Crystal; Symmetry; System; Functional; Remark; Result; expt.
AgBGeO4; I-4; -; MACE-MPA-0 (machine-learned potential); -; minimum optical phonon frequency ω_min at the Γ point (imaginary modes negative) 76.38 1/cm; -
tetragonal CaLiBi; I4/mmm, #139; -; TPSS; doubtful: it includes the strain energy of another functional's geometry; formation energy per atom -0.72 eV atom⁻¹; -
tetragonal AgHg2BSe4; I-4, #82; +0.8% biaxial strain parallel to (001); r2SCAN; -; minimum optical phonon frequency ω_min at the Γ point (imaginary modes negative) 13.81 1/cm; -
hexagonal SnHgSeTe; P63mc, #186; -; RS-DDH; -; calculated E_gap 0.66 eV; -
α-Bi2SeO5; Aem2, #39; +1.6% biaxial strain parallel to (100); r2SCAN+D3(BJ); -; "lattice constant a 11.20 Å; b lattice parameter 16.53 Å; unit cell dimension c 5.568 Å; mass density 7.433 g/cm³; mean nearest-neighbour distance 1.930 Å; shortest O–X distance (X in the first shell) 1.693 Å"; Bi2SeO5 (Aem2): a = 11.425, b = 16.244, c = 5.487 Å (293 K, diffraction, on the paper's own axes)
tetragonal OsPt4; I4/m, #87; -; SevenNet-l3i5 (machine-learned potential); -; "Voigt–Reuss–Hill shear modulus 77.42 GPa; isotropic Young's modulus in the Voigt–Reuss–Hill (VRH) scheme 213.8 GPa; elastic modulus C11 386.0 GPa; elastic modulus C12 244.5 GPa; elastic modulus C13 266.1 GPa; elastic modulus C33 362.9 GPa"; -
Zr6PtZn; Pm-3; -; PBEsol; -; "average DOS within approximately ±0.2 eV of the Fermi level 1.271 states/eV per atom; Voigt–Reuss–Hill shear modulus 38.79 GPa; isotropic Young's modulus in the Voigt–Reuss–Hill (VRH) scheme 105.2 GPa; elastic modulus C11 206.0 GPa; elastic modulus C12 79.50 GPa; elastic modulus C44 27.65 GPa"; -
orthorhombic Ga2SSe2; Imm2, #44; -; PET-OMat-S (machine-learned potential); -; minimum optical phonon frequency ω_min at the Γ point (imaginary modes negative) 82.04 1/cm; -
tetragonal ordered Mg0.5Cd0.5Se; P-4m2, #115; +1.5% (100) biaxial strain, out-of-plane dimension fixed; HSE06; -; calculated E_gap 2.22 eV; -
BaTiTa2O8; P-3m1; -; PBEsol; without LO-TO splitting; ω_max(Γ) 970 1/cm; -
hexagonal TiRu3; P63/mmc, #194; -; PBEsol; -; "elastic modulus C33 460.1 GPa; elastic modulus C44 99.86 GPa; VRH Poisson's ratio 0.342; longitudinal sound speed in the polycrystalline material 6.179 km s⁻¹; S-wave velocity of the polycrystalline material 3.030 km s⁻¹; Debye temperature (elastic) 422.7 K"; -
rhombohedral elemental antimony; -; +0.5% biaxial strain parallel to (11-20); HSE12; doubtful: the k-mesh, or the interpolation on it, may be too coarse; average DOS within approximately ±0.2 eV of the Fermi level 0.040 states/eV per atom; -
BaIr2Pd; R3m; -; LDA; -; "average DOS within approximately ±0.2 eV of the Fermi level 1.090 states/eV per atom; average electron speed at the Fermi level 2.322 10⁵ m/s"; -
orthorhombic MoW2H3; Cmcm, #63; -; r2SCAN; -; mean bond length at the Mo site for 6-fold coordination 2.058 Å; -
trigonal CdHgZn2Se4; P3m1, #156; -; PBEsol; -; volume per atom 25.3 Å³/atom; -
Fe3InSn2; P6/mmm; -; PBEsol; not the ground state; "average DOS within approximately ±0.2 eV of the Fermi level 0.581 states/eV per atom; spin polarization around the Fermi energy -30.94 %; Voigt–Reuss–Hill shear modulus 67.25 GPa; isotropic Young's modulus in the Voigt–Reuss–Hill (VRH) scheme 169.6 GPa; elastic modulus C11 223.1 GPa; elastic modulus C12 95.41 GPa"; -
monoclinic RbNaMgO2; C2/c, #15; under 20 GPa pressure; MVS; -; calculated E_g^dir 5.237 eV; -
chalcostibite copper antimony disulphide; Pnma, #62; -0.8% [010] uniaxial strain; r2SCAN; without LO-TO splitting; ω_max(Γ) 343 1/cm; CuSbS2 (chalcostibite, Pnma): highest zone-centre phonon = 335 cm⁻¹ (film, Raman)
CsNaZn2Sb2; P-3m1; -; PBEsol; -; minimum optical phonon frequency ω_min at the Γ point (imaginary modes negative) 41.94 1/cm; -
rhombohedral calcium thioaluminate; R-3m, #166; -; DD-PBE0; -; calculated E_gap 3.29 eV; CaAl2S4 (Fddd): optical gap = 4.83 eV (at 13 K, by optical absorption, on a single crystal)
tetragonal Li2CdSiSe4; I-4, #82; -; PBEsol; -; ε_s 8.4; -
B2 FeV; -; -3% (001) biaxial strain, out-of-plane dimension fixed; rSCAN; doubtful; magnetic moment per atom 0.42 μ_B/atom; unstrained FeV (Pm-3m): net moment = 0.41 μB/atom (roughly)
orthorhombic RbPS3; Immm, #71; -; LDA; doubtful: it includes the strain energy of another functional's geometry; formation energy per atom -0.77 eV atom⁻¹; -
rhombohedral SrBi2ZrO6; R-3, #148; -; SCAN+rVV10; -; formation energy per atom -2.36 eV atom⁻¹; -
tetragonal NbSbO5; P4/n, #85; -; PET-OMat-S (machine-learned potential); -; bulk modulus K 48 GPa; -
trigonal RuAu; P-3m1, #164; -; PET-OMAD-S (machine-learned potential); without LO-TO splitting; ω_max(Γ) 291 1/cm; -
monoclinic In3AlSbAs3; Cm, #8; -; vdW-DF; -; volume per atom 31.4 Å³/atom; -
cubic TiTaMo2; F-43m, #216; -; HSE06; -; "average DOS within approximately ±0.2 eV of the Fermi level 0.890 states/eV per atom; average electron speed at the Fermi level 6.439 10⁵ m/s"; -
orthorhombic Ag2ScF5; Immm, #71; under 1.5 GPa pressure; HSE12s; -; calculated E_gap 3.88 eV; -
tetragonal InHf2Ti; P4/mmm, #123; -; mBEEF; -; formation energy per atom -0.15 eV atom⁻¹; -
trigonal SrCaAu2P2; P-3m1, #164; lattice parameters set to SrCaAg2P2 values; MS2; -; calculated E_gap 0.00 eV; -
rhombohedral Zr3ON; R32, #155; -; r2SCAN; -; "phonon-limited basal-plane resistivity at 300 K 101.8 uOhm cm; phonon-limited resistivity along the c axis at 300 K 65.20 uOhm cm; electron-phonon mass enhancement parameter λ 0.489; mean free path of electrons at 300 K 3.086 nm"; -